r2SCAN run on Sr2InIrO6 (#12) finished: ΔE_f = -2.07 eV atom⁻¹
r2SCAN run on RaWO4 (#125), spin-unpolarized finished: mean atomic volume = 18.0 A^3/atom
r2SCAN run on orthorhombic CsAgCl2 finished: crystal density = 4.30 g/cm3
r2SCAN run on Cs2CdGe (#187) finished: calculated band gap = 0.00 eV
r2SCAN+D4 run on P4OS4 (#4) finished: mean atomic volume = 22.0 A^3/atom
HSE06 run on La3CN (#12) finished: mean atomic volume = 23.6 A^3/atom
HSE06 run on boron subarsenide (B6As) finished: calculated smallest direct gap = 3.58 eV [lab value: B6As (R-3m): smallest direct gap = 3.46 eV (film, room-temperature spectroscopic ellipsometry)]
r2SCAN+rVV10 run on ordered Ba0.5Sr0.5S2 (#13) finished: ΔE_f = -1.66 eV atom⁻¹
r2SCAN run on Pb2Ni2F15 (P1) finished: calculated smallest direct gap = 0.47 eV
HSE06 run on chalcopyrite CuGaTe2 (I-42d) finished: calculated smallest direct gap = 1.39 eV [lab value: band gap = 1.24 eV (300 K, p-type)]
HSE06 run on CaHg(SeO3)2 (#14) finished: calculated smallest direct gap = 4.66 eV
r2SCAN run on GdMgPd2 (#225) finished: max. atomic moment = 7.06 μ_B, magnetic polarization J = 0.00 T, absolute spin polarisation at the Fermi level = 0.0 %, FM stabilisation energy against the most favourable competing order = -6 meV per magnetic atom